DFT results

At the DFT-PBE level, alpha-CoSO$_4$ (at 1.5 gigapascals) shows a first-shell O bond distance (max.) of 1.515 angstrom and a ΔV/V of -2.247 %.
At the PBE0 level, CdHfO$_3$ (cadmium hafnium oxide) [Pnma, #62] shows a theoretical band gap E$_g$ of 4.9 eV.
According to DFT-PBEsol, K3NaCr2O8 [P-3m1] (+2% uniaxial strain along [0001]) (remark: without LO-TO splitting) has a highest-frequency Γ mode without LO–TO splitting of 980 1/cm. Experiment gives unstrained K3NaCr2O8 (P-3m1) a highest zone-centre phonon of 943.5 cm⁻¹ (powder, 297 K, infrared absorption).
At the SevenNet-0+D3(BJ) (machine-learned potential) level, InGaSSe [P$\bar{6}$m2, #187] (uniaxial strain ∥ [0001]: -1%) shows an atomic volume of 26 Å³ per atom.